Computed values

| crystal | symmetry | theory | result | observed |
|---|---|---|---|---|
| Na₃LiSc₂O₄F₂ | P3m1, #156 | BEEF-vdW | theoretical E_g 4.20 eV | - |
| LuScO₂Cl₂ | P2/m, #10 | r²SCAN | formation energy per atom -3.32 eV per atom | - |
| defect chalcopyrite CdAl₂Te₄ | I4̄, #82 | r²SCAN | volume per atom 33.0 Å³ per atom | - |
| RbGaO₂ | R3̄m, #166 | r²SCAN | formation energy per atom -1.77 eV per atom | - |
| BaCa₃Sb₂ | P4/nmm, #129 | GGA-PBE | formation energy per atom -0.92 eV per atom | - |
| LuBi3O6 | R-3 | r²SCAN | self-trapped electron level depth 1.94 eV; E_ST (electron) 0.48 eV | - |
| Tl2AlTeI3 | P21 | G0W0 from r2SCAN | bandgap calculated with G0W0 2.71 eV | - |
| NaSi(CN₂)N | Pca2₁, #29 | a learned potential, on slabs that it relaxed and DFT didn't | average surface energy of the equilibrium crystal shape from slabs relaxed with a machine-learned potential rather than DFT 0.71 J/m²; Wulff area fraction of the main facet family from slabs relaxed with a machine-learning potential but not with DFT 58 %; flatness of the Wulff polyhedron based on surface slabs relaxed only with a machine-learned force field 2.47; Wulff shape elongation (MLIP-relaxed slabs, no DFT relaxation) 1.26; ECS sphericity from MLFF-relaxed slabs without DFT relaxation 0.76 | - |
| Th₂PtSnGe₂ | Imm2, #44 | r2SCAN+rVV10 | total magnetic moment per atom 0.00 μB per atom | - |
| PbOF | P2/c | optB86b-vdW | total magnetic moment per atom 0.00 μB per atom | - |
| ThZr₃Te (0 0 1) | I4/mmm, #139 | r2SCAN+rVV10 | γ_surf 1.22 J/m² | - |
| La₂GeI₂ | R3̄m, #166 | optB86b-vdW | volume per atom 37.0 Å³ per atom | volume 37.51 Å³/atom (diffraction) |
| SrAu₂Si₂ (1 0 1) | I4/mmm, #139 | GGA-PBE | WF 3.02 eV | - |
| 2H-AuAlO₂ | - | HSE06 | theoretical E_g 1.79 eV | - |
| 950 °C-grown GaN + 15% AlN alloy (anion share 1, Mg dopant at 10^16.2 atoms/cm³) | - | HSE (33% exact exchange) | acceptor depth 0.528 eV | - |
| BaSbO₃ | Fm3̄m, #225 | HSE06 | theoretical E_g 1.45 eV | smallest direct gap 2.54 eV (breathing-distorted cubic perovskite, powder, 300 K, diffuse reflectance spectroscopy) |